compound  symmetry  system  theory  remark  result  lab value
AgCu2Ti  F-43m  -  EAM (force field)  -  volume 15 Å³/atom  -
Si2N2O  Cmc21  +3.6% biaxial strain in the (010) plane  PBEsol  -  volume 13 Å³/atom  unstrained Si2N2O (Cmc21): volume 11.82 Å³/atom (diffraction)
CuCo3  R-3m  -  r2SCAN  doubtful: it includes the strain energy of another functional's geometry  formation energy 0.1 eV/atom  -
CdGePSb  R3m  in the unit cell of CdGePAs  PBE  -  mean Fermi velocity 3.833 10⁵ m/s  -
YAl3Ga2N6  P3m1  -  PBEsol  -  lattice constant a 3.012 Å; lattice constant c 14.73 Å; density 5.643 g/cm³; mean distance to the nearest neighbour 2.104 Å  -
ordered Ga0.2Al0.8P0.8As0.2  R3m  P = 8 GPa  PBEsol  -  lowest optical phonon at the zone centre (negative if imaginary) 50.56 cm⁻¹; mean electronic relative permittivity 8.820; long-wavelength refractive index (mean over directions) 2.970; birefringence (extraordinary less ordinary index) -0.004  -
MgMnGe  P4/nmm  uniaxially strained by -2.25% along [001]  LAK  -  density of states within about 0.2 eV of the Fermi level 0.401 states/eV per atom; spin polarisation near the Fermi level 0.87 %; largest spin moment on one atom 3.400 μB  unstrained MgMnGe (P4/nmm): ordered moment 3.3 μB (for Mn, give or take 0.1, if the moments lie in the basal plane, at 2 K, by neutron diffraction)
ordered PbS0.5Se0.5  P3m1  -  PET-OMAD-S (machine-learned potential)  without LO-TO splitting  highest zone-center phonon 162 cm-1  -
W4S3Se4Te  Cm  -1.6% uniaxial strain along [010]  rev-vdW-DF2  -  hole mass (harmonic mean over directions) 0.994 m_e; energy relative to the unstrained cell 3.324 meV/atom; uniaxial stress, positive in tension -3.260 GPa  -
ordered Si0.5Ge0.5  P3m1  -  LDA  without LO-TO splitting  highest zone-center phonon 490 cm-1  Si0.5Ge0.5 (diamond-type random alloy, Fd-3m): highest zone-centre phonon 490 cm⁻¹ (film, 300 K, Raman scattering)
ordered CsPbBr2.5I0.5  Cmmm  +1.6% (010) biaxial strain, out-of-plane dimension fixed  LDA  -  energy relative to the unstrained cell 3.813 meV/atom; mean in-plane stress, positive in tension 0.918 GPa  -
Cu4MgSi  P-6m2  P = 10 GPa  PBE  -  volume 12 Å³/atom  -
ordered W0.25Mo0.75  R-3m  +2.4% strain along [1-100], no Poisson relaxation  PBE  -  density of states within about 0.2 eV of the Fermi level 0.595 states/eV per atom; mean Fermi velocity 7.218 10⁵ m/s; energy relative to the unstrained cell 11.13 meV/atom; uniaxial stress, positive in tension 9.496 GPa  -
YPt2InSb  P4/nmm  -  PBEsol  -  lowest optical phonon at the zone centre (negative if imaginary) -59.27 cm⁻¹  -
SnSi4C2Ge3  Cm  -1% biaxial strain in the (001) plane  r2SCAN  -  lattice constant a 12.10 Å; lattice constant b 3.623 Å; lattice constant c 9.004 Å; density 4.546 g/cm³; mean distance to the nearest neighbour 2.074 Å; shortest distance from Si to its first shell of neighbours 1.882 Å  -
NbSSe  -  ultrathin sheet  r2SCAN  doubtful  work function 5.9 eV  -